First-principles data

Sc₂AlP₃ (scandium aluminum phosphide) [Immm, no. 71] | PBE | volume 18.1 Å³/atom
Hf₃SnO₈ (hafnium tin oxide) [P4/mmm, no. 123] | PBE | volume 11.1 Å³/atom
In4Al3P3As4 [R3m] | PBEsol | volume 24.7 Å³/atom
Sc₂AlGaO₆ (scandium aluminum gallium oxide) [R3, no. 146] | PBEsol | volume 10.2 Å³/atom
ordered Ga₀.₅Al₀.₅N [P3m1, no. 156] | PBE | volume 11.2 Å³/atom
RuCoNiSi6 [P3m1] | PBEsol | volume 13.4 Å³/atom
PdZnP4 [Pc] | PET-MAD-S 1.6 (machine-learned potential) | volume 17.0 Å³/atom
2H graphite (C) | LDA | volume 8.6 Å³/atom; vs expt.: volume 8.82 Å³/atom (diffraction)
intermetallic RuAg₄ [P1̄, no. 2] | PBEsol (remark: not the ground state) | volume 16.0 Å³/atom
zinc blende Si₀.₅Ge₀.₅ | PBEsol | volume 21.5 Å³/atom
corundum-type In2O3 [R-3c] | PET-MAD-S 1.6 (machine-learned potential) | volume 12.7 Å³/atom; vs expt.: volume 12.61 Å³/atom (diffraction)
SiO₂ [Cmcm, no. 63] | r2SCAN | volume 18.6 Å³/atom; vs expt.: SiO2 (P3121): volume 12.56 Å³/atom (diffraction)
intermetallic BaHg₃ [Pm3̄m, no. 221] | PBEsol+D3(BJ) | volume 27.7 Å³/atom
ordered Ga₀.₂Al₀.₈P [Imm2, no. 44] | MACE-MPA-0+D3(BJ) (machine-learned potential) | volume 20.2 Å³/atom
E-phase NiTiSi, -3% strain applied along the [010] axis | MACE-MPA-0 (machine-learned potential) | volume 13.2 Å³/atom; vs expt.: unstrained NiTiSi (Pnma): volume 13.19 Å³/atom (diffraction)
AuAg2In [P-6m2] | PBEsol | volume 18.1 Å³/atom
Hf₂Si₃N₅ [I4/mmm, no. 139] | PET-OMat-S (machine-learned potential) | volume 10.4 Å³/atom
Cd₂C (cadmium carbide) [Fm3̄m, no. 225] | r2SCAN | volume 16.6 Å³/atom
WSiGe [P3₂12, no. 153], +0.75% strain applied along the [0001] axis | r2SCAN | volume 14.2 Å³/atom
TiNbGe₂ (titanium niobium germanide) [Cmmm, no. 65], (001) biaxial strain, ε = -1% | r2SCAN | volume 16.2 Å³/atom
Si₃CO₈ [C2, no. 5] | SevenNet-0 (machine-learned potential) | volume 12.4 Å³/atom
TaSbO₅ [Pm, no. 6], pressure: 12 GPa | PET-OMat-S (machine-learned potential) | volume 12.6 Å³/atom
ordered Sn₀.₁₂₅Si₀.₈₇₅C [Pm, no. 6] | r2SCAN | volume 11.0 Å³/atom
CuPt-ordered Ga₀.₅Al₀.₅As | PBEsol | volume 22.8 Å³/atom
NaTaO3 [Amm2] | PBE | volume 12.6 Å³/atom; vs expt.: NaTaO3 (Pnma): volume 12.54 Å³/atom (diffraction)
MnCu7Sb4 [Amm2] | SevenNet-l3i5 (machine-learned potential) | volume 16.7 Å³/atom
CdIn₂Se₄ (cadmium indium selenide) [P4̄2m, no. 111], (001) biaxial strain, ε = -0.5% | r2SCAN | volume 29.2 Å³/atom
BiTe [P-3m1] | PBE+D3(BJ) | volume 33.7 Å³/atom; vs expt.: volume 33.89 Å³/atom (diffraction)
Cu₂ZnZrS₄ (copper zinc zirconium sulfide) [I4̄2m, no. 121] | PET-OMat-S (machine-learned potential) | volume 20.2 Å³/atom
intermetallic MgPtZn [Imma, no. 74] | PBEsol | volume 15.9 Å³/atom
intermetallic AgSn₂ [I4/mmm, no. 139] | PET-MAD-S 1.6 (machine-learned potential) | volume 23.4 Å³/atom
CoZrGe₂Si₂ [R3m, no. 160] | PBE | volume 16.6 Å³/atom